First-principles data

1. tetragonal SrZrPd2 [P4/mmm, tetragonal], under biaxial strain of -1.5% in the (001) plane: r2SCAN density of states within about 0.2 eV of the Fermi energy 0.634 states/eV per atom, average electron speed at the Fermi level 4.277 10⁵ m/s, strain energy per atom 4.558 meV per atom, half-trace of the in-plane stress tensor (compression negative) -2.148 GPa
2. monoclinic CuCdInS3 [Cm, monoclinic]: HISS (remark: doubtful) reciprocal of the direction-averaged inverse hole effective mass 0.494 m_e
3. rhombohedral Bi2Te3 (dibismuth tritelluride) [R-3c, rhombohedral]: r2SCAN (remark: without LO-TO splitting) maximum zone-center phonon frequency (no LO-TO splitting) 126 cm^-1 [measured: Bi2Te3 (tetradymite, R-3m): highest zone-centre phonon = 134 cm⁻¹ (Raman spectroscopy)]
4. hexagonal Hf5TiS6 [P-62m, hexagonal], +2% biaxial strain in (0001), no Poisson relaxation: r2SCAN mean distance to the closest neighbouring atom 2.602 Å, shortest S nearest-neighbour distance 2.588 Å, maximum first-shell S–neighbour separation r_max 2.638 Å
5. monoclinic CuAgSiSe3 [P21, monoclinic]: HSE06 computed electronic band gap 1.66 eV
6. trigonal TiTaNbC3 [P-3m1, trigonal]: LDA cell volume per atom 10.4 Å^3/atom
7. orthorhombic Si7C [Pmm2, orthorhombic], under uniaxial strain of -0.8% in the [100] direction: PET-MAD-S 1.6 (machine-learned potential) cell volume per atom 17.1 Å^3/atom
8. α-yttrium sulfofluoride [P4/nmm, tetragonal]: r2SCAN+D3(BJ)-ATM+SOC computed electronic band gap 1.70 eV
9. tetragonal Hg5S3Te2 [I-4m2, tetragonal]: Stillinger-Weber (force field) elastic stiffness coefficient c44 22.65 GPa, ν_VRH 0.358, longitudinal wave speed cL in a polycrystal 3.089 km/s, shear sound speed (polycrystalline) 1.455 km/s, Debye temperature (elastic) 160.1 K
10. orthorhombic Na2PbI4 [Cmmm, orthorhombic]: r2SCAN (remark: doubtful) reciprocal of the direction-averaged inverse hole effective mass 1.029 m_e
11. CaAgCuSi2 [I-4m2]: HISS cell volume per atom 17.8 Å^3/atom
12. hexagonal Ni3In2Bi [P-6m2, hexagonal]: optB88-vdW formation enthalpy -0.01 eV per atom
13. orthorhombic TiCrRu4Ir2 [Cmmm, orthorhombic]: PBEsol longitudinal wave speed cL in a polycrystal 6.235 km/s, shear sound speed (polycrystalline) 3.478 km/s, Debye temperature (elastic) 484.3 K
14. tetragonal WNi3In2 [P4/mmm, tetragonal]: PBEsol+DMFT computed electronic band gap 0.00 eV
15. rhombohedral MoSTe [R3m, rhombohedral], under biaxial strain of +1% in the (0001) plane: GW (G₀W₀@r2SCAN) computed electronic band gap 0.78 eV
16. tetragonal CsKRb2Mg4As4 [I4mm, tetragonal]: r2SCAN+D3(BJ)-ATM+SOC cell volume per atom 28.3 Å^3/atom
17. monoclinic Nb2WCN2 [Pm, monoclinic]: HSE06 cell volume per atom 10.6 Å^3/atom
18. TiW4 [I4/m]: MACE-MPA-0 (machine-learned potential) (remark: without LO-TO splitting) maximum zone-center phonon frequency (no LO-TO splitting) 280 cm^-1
19. tetragonal VNb2 [I4/mmm, tetragonal], lattice parameters set to VW2 values: PBEsol density of states within about 0.2 eV of the Fermi energy 1.375 states/eV per atom, average electron speed at the Fermi level 4.439 10⁵ m/s, orientationally averaged unscreened plasma frequency 8.236 eV, bare in-plane plasma frequency ωp,ab 8.469 eV, direction-averaged ρλ 4.065 10⁻¹⁶ Ω m², ab-plane ρ × λ 3.763 10⁻¹⁶ Ω m²
20. trigonal VPt2S5Se [P3m1, trigonal]: r2SCAN+D3(BJ) net spin moment 0.12 μ_B/atom
21. trigonal AuPbAs [P3m1, trigonal]: HSE06 cell volume per atom 24.3 Å^3/atom
22. monoclinic Ba2CdB2O6 [C2/m, monoclinic]: N12 mean electronic dielectric constant ε∞ 3.418, direction-averaged n(0) 1.849
23. tetragonal AgAl4 [I4/mmm, tetragonal]: HISS (remark: doubtful: the k-mesh, or the interpolation on it, may be too coarse; without LO-TO splitting) maximum zone-center phonon frequency (no LO-TO splitting) 295 cm^-1
24. trigonal Ca2PbTe3 [P-3m1, trigonal]: PBEsol low-frequency dielectric constant 21.3
25. cubic boron monoarsenide [F-43m, cubic]: GFN1-xTB (tight binding) cell volume per atom 13.1 Å^3/atom [measured: volume = 13.63 Å³/atom (diffraction)]
26. cubic TaIrSi [F-43m, cubic]: PBEsol (remark: doubtful) reciprocal of the direction-averaged inverse hole effective mass 0.686 m_e
27. rhombohedral BaIrNiCu [R3m, rhombohedral]: r2SCAN density of states within about 0.2 eV of the Fermi energy 0.532 states/eV per atom, average electron speed at the Fermi level 3.059 10⁵ m/s, orientationally averaged unscreened plasma frequency 3.030 eV, bare in-plane plasma frequency ωp,ab 3.541 eV, c-axis Drude plasma frequency 1.570 eV, direction-averaged ρλ 23.53 10⁻¹⁶ Ω m²
28. rhombohedral Fr4ZnAs2 [R-3m, rhombohedral]: r2SCAN formation enthalpy -0.53 eV per atom
29. orthorhombic Rb2CuAuC4 [Pmmm, orthorhombic], under 1 GPa pressure: HSE06 minimum optical phonon frequency ω_min at the Γ point (imaginary modes negative) 26.63 cm^-1
30. V3Re5 [P4/mmm]: PET-OMat-S (machine-learned potential) G_Hill 136.0 GPa, VRH Young's modulus 351.9 GPa, elastic stiffness coefficient c11 464.1 GPa, elastic stiffness coefficient c12 188.2 GPa, elastic stiffness coefficient c13 199.6 GPa, elastic stiffness coefficient c33 460.5 GPa
31. monoclinic Sc2TaNbO8 [P2, monoclinic]: PBEsol formation enthalpy -3.21 eV per atom
32. trigonal NaYSe2 [P-3m1, trigonal], lattice parameters set to NaInSe2 values: PBEsol computed electronic band gap 1.50 eV